{"formula": "cubic LiGa3", "sg": "#221", "xc": "GGA-PBEsol", "ρ [g/cm^3]": 5.634, "mean nearest-neighbour (NN) spacing [Å]": 2.824, "a [Å]": 3.994, "average distance from the Ga site to its 12 nearest neighbors [Å]": 2.824}
{"formula": "defect chalcopyrite zinc gallium telluride", "sg": "#82", "xc": "GGA-PBEsol", "ρ [g/cm^3]": 5.734, "mean nearest-neighbour (NN) spacing [Å]": 2.635, "a [Å]": 5.930, "unit cell dimension c [Å]": 11.78, "average distance from the Te site to its 3 nearest neighbors [Å]": 2.638, "experiment": "density 5.67 g/cm³ (defect chalcopyrite, structure uncertain), a = 5.937, c = 11.87 Å (defect chalcopyrite, 298 K, structure type marked uncertain)"}
{"formula": "rock-salt scandium monoselenide", "xc": "GGA-PBEsol", "ρ [g/cm^3]": 5.225, "mean nearest-neighbour (NN) spacing [Å]": 2.700, "a [Å]": 5.401, "average distance from the Sc site to its 6 nearest neighbors [Å]": 2.700, "experiment": "a = 5.437 Å (diffraction)"}
{"formula": "trigonal Ta3NbC2", "sg": "#156", "xc": "GGA-PBEsol", "ρ [g/cm^3]": 13.36, "mean nearest-neighbour (NN) spacing [Å]": 2.178, "a [Å]": 3.099, "unit cell dimension c [Å]": 9.858, "average distance from the Nb site to its 3 nearest neighbors [Å]": 2.183}
{"formula": "D022 NbPd3", "sg": "#139", "xc": "GGA-PBEsol", "ρ [g/cm^3]": 11.43, "mean nearest-neighbour (NN) spacing [Å]": 2.742, "a [Å]": 3.878, "unit cell dimension c [Å]": 7.962, "average distance from the Pd site to its 12 nearest neighbors [Å]": 2.767, "experiment": "a = 3.87, c = 7.96 Å (diffraction)"}
{"formula": "NbMoN2", "sg": "P63/mmc", "xc": "r²SCAN", "ρ [g/cm^3]": 8.640, "mean nearest-neighbour (NN) spacing [Å]": 2.200, "a [Å]": 2.901, "unit cell dimension c [Å]": 11.44, "average distance from the Nb site to its 6 nearest neighbors [Å]": 2.197}
{"formula": "2H-aluminum monophosphide", "xc": "GGA-PBEsol", "ρ [g/cm^3]": 2.355, "mean nearest-neighbour (NN) spacing [Å]": 2.365, "a [Å]": 3.859, "unit cell dimension c [Å]": 6.337, "average distance from the P site to its 4 nearest neighbors [Å]": 2.367, "experiment": "AlP (cubic, F-43m): density 2.4 g/cm³ (300 K)"}
{"formula": "TiWRhCu", "sg": "P4mm", "xc": "r²SCAN", "ρ [g/cm^3]": 11.52, "mean nearest-neighbour (NN) spacing [Å]": 2.606, "a [Å]": 3.134, "unit cell dimension c [Å]": 5.843, "average distance from the Rh site to its 14 nearest neighbors [Å]": 2.822}
{"formula": "wurtzite magnesium telluride", "xc": "GGA-PBEsol", "ρ [g/cm^3]": 3.775, "mean nearest-neighbour (NN) spacing [Å]": 2.788, "a [Å]": 4.562, "unit cell dimension c [Å]": 7.414, "average distance from the Mg site to its 4 nearest neighbors [Å]": 2.789, "experiment": "density 3.86 g/cm³ (hexagonal), a = 4.53, c = 7.35 Å (wurtzite)"}
{"formula": "rhombohedral NaInO2 (sodium indate)", "sg": "#166", "xc": "GGA-PBEsol", "ρ [g/cm^3]": 4.632, "mean nearest-neighbour (NN) spacing [Å]": 2.137, "a [Å]": 3.306, "unit cell dimension c [Å]": 19.29, "average distance from the Na site to its 2 nearest neighbors [Å]": 2.114}
{"formula": "wurtzite magnesium monoxide", "xc": "GGA-PBEsol", "ρ [g/cm^3]": 2.829, "mean nearest-neighbour (NN) spacing [Å]": 1.974, "mean Mg–neighbor distance (4 nearest neighbors) [Å]": 1.979, "experiment": "MgO (periclase, cubic, Fm-3m): density 3.6 g/cm³"}
{"formula": "ZrC2", "sg": "P6/mmm", "xc": "r²SCAN", "ρ [g/cm^3]": 6.491, "mean nearest-neighbour (NN) spacing [Å]": 2.067, "a [Å]": 3.221, "unit cell dimension c [Å]": 3.281, "average distance from the C site to its 3 nearest neighbors [Å]": 1.860}
{"formula": "tetragonal ScPbSe2", "sg": "#123", "xc": "GGA-PBEsol", "ρ [g/cm^3]": 6.992, "mean nearest-neighbour (NN) spacing [Å]": 2.892, "mean Sc–neighbor distance (6 nearest neighbors) [Å]": 2.898, "mean Pb–neighbor distance (6 nearest neighbors) [Å]": 2.898}
{"formula": "AlBAs2", "sg": "P-4m2", "xc": "GGA-PBEsol", "ρ [g/cm^3]": 4.318, "mean nearest-neighbour (NN) spacing [Å]": 2.216, "a [Å]": 3.646, "unit cell dimension c [Å]": 5.427, "average distance from the As site to its 4 nearest neighbors [Å]": 2.279}
{"formula": "cubic TiCu2Ga", "sg": "#225", "xc": "GGA-PBEsol", "ρ [g/cm^3]": 7.755, "mean nearest-neighbour (NN) spacing [Å]": 2.572, "a [Å]": 5.940, "average distance from the Ga site to its 8 nearest neighbors [Å]": 2.572}
{"formula": "hexagonal Au2PdSn", "sg": "#187", "xc": "r²SCAN", "ρ [g/cm^3]": 12.38, "mean nearest-neighbour (NN) spacing [Å]": 2.755, "a [Å]": 4.139, "average distance from the Pd site to its 6 nearest neighbors [Å]": 2.755}